When RuCu2Al in Fm-3m is calculated with PW91 (remark: without LO-TO splitting), the top zone-centre optical mode is 258 cm^-1. When TiWRuC in P63mc is calculated with r²SCAN (remark: without LO-TO splitting), the top zone-centre optical mode is 676 cm^-1. When AgCuAl2 in P3m1 is calculated with SevenNet-0 (machine-learned potential) (remark: without LO-TO splitting), the top zone-centre optical mode is 387 cm^-1. When Zn2SSe in P-4m2 (under biaxial strain of +4.5% in the (001) plane) is calculated with PBEsol (remark: without LO-TO splitting), the top zone-centre optical mode is 272 cm^-1. We ran PBEsol on Na2HgS2 in I4/mmm (remark: without LO-TO splitting) and found that its top zone-centre optical mode is 371 cm^-1. We ran PBEsol on Al3P2Sb in I-4m2 (under biaxial strain of -0.8% in the (001) plane) (remark: without LO-TO splitting) and found that its top zone-centre optical mode is 416 cm^-1. When L12 ScGa3 in Pm-3m (under biaxial strain of -2.25% in the (111) plane) is calculated with PBE (remark: without LO-TO splitting), the top zone-centre optical mode is 259 cm^-1. When AgCuSb2 in P-3m1 is calculated with PBEsol (remark: without LO-TO splitting), the top zone-centre optical mode is 192 cm^-1. When rosiaite-type PbSb2O6 (under biaxial strain of -1% in the (0001) plane) is calculated with PBEsol (remark: without LO-TO splitting), the top zone-centre optical mode is 651 cm^-1. When WGeC2 in P3m1 is calculated with PBEsol (remark: without LO-TO splitting), the top zone-centre optical mode is 688 cm^-1. When fluorite-type BaCl2 is calculated with PET-OMAD-S (machine-learned potential) (remark: without LO-TO splitting), the top zone-centre optical mode is 158 cm^-1. When TaWMoRh in F-43m is calculated with PBEsol (remark: without LO-TO splitting), the top zone-centre optical mode is 221 cm^-1. We ran PBEsol on CaNi2Ge2 in I4/mmm (remark: without LO-TO splitting) and found that its top zone-centre optical mode is 263 cm^-1. We ran SevenNet-0 (machine-learned potential) on InMgBi in P4/nmm (remark: without LO-TO splitting) and found that its top zone-centre optical mode is 162 cm^-1. We ran PBEsol on ZnSe (remark: without LO-TO splitting) and found that its top zone-centre optical mode is 210 cm^-1. Measurements on ZnSe (F-43m) find a highest zone-centre phonon of 205 cm⁻¹ (zinc blende, powder, 300 K, Raman scattering). We ran LDA on L10 PtZn in P4/mmm (remark: without LO-TO splitting) and found that its top zone-centre optical mode is 211 cm^-1. We ran PET-OMat-S (machine-learned potential) on TiNbMoC2 in R3m (remark: without LO-TO splitting) and found that its top zone-centre optical mode is 625 cm^-1. When B2 CdAg is calculated with r²SCAN (remark: without LO-TO splitting), the top zone-centre optical mode is 130 cm^-1. When B2 MgAg (under biaxial strain of +1.5% in the (001) plane) is calculated with PBE+D3(BJ) (remark: doubtful: the k-mesh, or the interpolation on it, may be too coarse; without LO-TO splitting), the top zone-centre optical mode is 216 cm^-1. When calcite (CaCO3) ([0001] axis strained uniaxially by +1.5%) is calculated with PBEsol (remark: without LO-TO splitting), the top zone-centre optical mode is 1429 cm^-1. In the lab, CaCO3 (calcite, R-3c) shows a highest zone-centre phonon of 1440 cm⁻¹ (powder, film, micro-Raman). When Nb2IrCu in Pmm2 is calculated with PBEsol (remark: without LO-TO splitting), the top zone-centre optical mode is 231 cm^-1. When AlAs is calculated with PBE (remark: without LO-TO splitting), the top zone-centre optical mode is 347 cm^-1. Experimentally, it has a highest zone-centre phonon of 363 cm⁻¹ (zinc blende, Raman). We ran PBEsol on L12 TiRh3 (remark: without LO-TO splitting) and found that its top zone-centre optical mode is 225 cm^-1. When antifluorite Li2S is calculated with PET-MAD-S 1.6 (machine-learned potential) (remark: without LO-TO splitting), the top zone-centre optical mode is 373 cm^-1. In the lab, Li2S (Fm-3m) shows a highest zone-centre phonon of 373 cm⁻¹ (powder, Raman spectroscopy).